Simulation summary

PBE gives ordered Cd₀.₅Hg₀.₅S (P3m1) an elastic constant C33 of 84.40 GPa, an elastic constant C44 of 13.74 GPa, a Poisson's ratio (Hill average) of 0.358, a longitudinal speed of sound in a polycrystal of 3.538 km/s, a transverse speed of sound in a polycrystal of 1.662 km/s and an elastic Debye temperature of 186.7 K. PBE gives W2MoN3 (P-6m2) an elastic constant C33 of 642.8 GPa and an elastic constant C44 of 81.38 GPa. LDA predicts that ordered GaP₀.₅As₀.₅ (P3m1) has an elastic constant C33 of 182.6 GPa, an elastic constant C44 of 40.16 GPa, a Poisson's ratio (Hill average) of 0.246, a Vickers hardness (empirical estimate) of 7.544 GPa, a longitudinal speed of sound in a polycrystal of 5.507 km/s and a transverse speed of sound in a polycrystal of 3.195 km/s. PBEsol predicts that AgCl (P63mc) has an elastic constant C33 of 38.35 GPa and an elastic constant C44 of 1.66 GPa. PBE predicts that yttrium indium oxide (YInO₃) (R32) has an elastic constant C33 of 185.6 GPa, an elastic constant C44 of 56.13 GPa, a Poisson's ratio (Hill average) of 0.324, a longitudinal speed of sound in a polycrystal of 6.081 km/s, a transverse speed of sound in a polycrystal of 3.103 km/s and an elastic Debye temperature of 428.6 K. GFN1-xTB (tight binding) predicts that β-AgI (P63mc) has an elastic constant C33 of 62.22 GPa, an elastic constant C44 of 7.94 GPa, a Poisson's ratio (Hill average) of 0.395, a longitudinal speed of sound in a polycrystal of 3.164 km/s, a transverse speed of sound in a polycrystal of 1.317 km/s and an elastic Debye temperature of 134.3 K. In the lab, it shows a C33 of 35.4 GPa (wurtzite, 298 K), a C44 of 3.7 GPa (wurtzite, 298 K), a Poisson's ratio of 0.413 (wurtzite, 298 K, Hill average of measured single-crystal constants, ultrasonic pulse) and a Debye temperature of 116 K (β, single crystal). In the lab, AgI (B3, F-43m) shows a longitudinal speed of sound of 2.28 km/s (polycrystal). In the lab, AgI (phase not stated) shows a transverse speed of sound of 0.88 km/s (298 K). PBE gives ilmenite-type ZnSiO3 (R-3) an elastic constant C33 of 274.7 GPa and an elastic constant C44 of 20.16 GPa. PBEsol gives wurtzite ZnO (P63mc) an elastic constant C33 of 213.8 GPa, an elastic constant C44 of 36.28 GPa, a Poisson's ratio (Hill average) of 0.372, a longitudinal speed of sound in a polycrystal of 5.928 km/s, a transverse speed of sound in a polycrystal of 2.674 km/s and an elastic Debye temperature of 393.6 K. Experiment gives it a C33 of 217 GPa (hexagonal), a C44 of 42.5 GPa (at room temperature, on a single crystal), a Poisson's ratio of 0.358 (single crystal), a longitudinal speed of sound of 6.4 km/s (300 K), a transverse speed of sound of 2.84 km/s (293 K) and a Debye temperature of 416 K (wurtzite, calorimetric, low-temperature limit). LDA predicts that antimony trisulfide (Sb₂S₃) (P3̄m1) has an elastic constant C33 of 49.31 GPa, an elastic constant C44 of 11.36 GPa and a Poisson's ratio (Hill average) of 0.300. PBEsol gives ordered Ba₀.₅Sr₀.₅HfO₃ (P4/mmm) an elastic constant C33 of 360.4 GPa, an elastic constant C44 of 87.35 GPa, a Poisson's ratio (Hill average) of 0.247, a longitudinal speed of sound in a polycrystal of 6.277 km/s, a transverse speed of sound in a polycrystal of 3.641 km/s and an elastic Debye temperature of 498.6 K. r²SCAN predicts that ordered Hf₀.₅Zr₀.₅C (P4/mmm) (lattice fixed to that of HfTiC₂) has an elastic constant C33 of 790.0 GPa, an elastic constant C44 of 192.8 GPa, a Poisson's ratio (Hill average) of 0.239, a longitudinal speed of sound in a polycrystal of 7.955 km/s, a transverse speed of sound in a polycrystal of 4.657 km/s and an elastic Debye temperature of 682.9 K. PBEsol predicts that BaCaZr2O6 (P4/mmm) has an elastic constant C33 of 337.9 GPa, an elastic constant C44 of 44.81 GPa, a Poisson's ratio (Hill average) of 0.299, a longitudinal speed of sound in a polycrystal of 7.059 km/s, a transverse speed of sound in a polycrystal of 3.781 km/s and an elastic Debye temperature of 519.2 K. PBEsol predicts that Sn₃Te₈Zr (R3̄m) has an elastic constant C33 of 35.87 GPa and an elastic constant C44 of 6.59 GPa. PBEsol predicts that Ga₂Y (P6/mmm) has an elastic constant C33 of 96.03 GPa, an elastic constant C44 of 62.94 GPa, a Drude plasma energy (mean over directions) of 4.887 eV, a Drude plasma energy (in the basal plane) of 5.166 eV, a Drude plasma energy (along c) of 4.276 eV and a resistivity times mean free path, ρλ (mean over directions) of 14.31 10⁻¹⁶ Ω m². PBE gives AgAlCoTi (P4mm) an elastic constant C33 of 157.1 GPa, an elastic constant C44 of 73.29 GPa, a Poisson's ratio (Hill average) of 0.329, a longitudinal speed of sound in a polycrystal of 5.309 km/s, a transverse speed of sound in a polycrystal of 2.679 km/s and an elastic Debye temperature of 365.8 K. PBEsol predicts that AlInN₃Sc (P3m1) has an elastic constant C33 of 439.0 GPa, an elastic constant C44 of 112.3 GPa, a Poisson's ratio (Hill average) of 0.251, a longitudinal speed of sound in a polycrystal of 8.043 km/s, a transverse speed of sound in a polycrystal of 4.637 km/s and an elastic Debye temperature of 695.5 K. PBEsol predicts that ordered Al₀.₅In₀.₅N (R3̄m) (lattice fixed to that of ScInN₂) has an elastic constant C33 of 319.3 GPa, an elastic constant C44 of 76.11 GPa, a Poisson's ratio (Hill average) of 0.332, a longitudinal speed of sound in a polycrystal of 5.352 km/s, a transverse speed of sound in a polycrystal of 2.687 km/s and an elastic Debye temperature of 393.1 K. LDA gives epsilon-tantalum nitride (P6̄2m) an elastic constant C33 of 740.1 GPa and an elastic constant C44 of 214.1 GPa. LDA predicts that GeH (P-3m1) has an elastic constant C33 of 18.34 GPa, an elastic constant C44 of 14.14 GPa and a Poisson's ratio (Hill average) of 0.187. r2SCAN+D3(BJ) gives P-gold(I) bromide an elastic constant C33 of 21.86 GPa, an elastic constant C44 of 9.22 GPa and a Poisson's ratio (Hill average) of 0.321. PBEsol gives InAlO3 (P63/mmc) an elastic constant C33 of 318.1 GPa, an elastic constant C44 of 114.9 GPa, a Poisson's ratio (Hill average) of 0.299, a longitudinal speed of sound in a polycrystal of 7.432 km/s, a transverse speed of sound in a polycrystal of 3.977 km/s and an elastic Debye temperature of 595.9 K. LDA gives C₂Cs₂Pd (P3̄m1) an elastic constant C33 of 252.3 GPa, an elastic constant C44 of 4.38 GPa and a Poisson's ratio (Hill average) of 0.335. PBEsol gives GePbSn₂ (P4̄m2) an elastic constant C33 of 59.78 GPa, an elastic constant C44 of 25.44 GPa, a Poisson's ratio (Hill average) of 0.302, a longitudinal speed of sound in a polycrystal of 3.226 km/s, a transverse speed of sound in a polycrystal of 1.718 km/s and an elastic Debye temperature of 178.0 K. PBE predicts that LaYGa2O6 (P4/mmm) (on the lattice of LaYAl2O6) has an elastic constant C33 of 452.2 GPa and an elastic constant C44 of 116.6 GPa.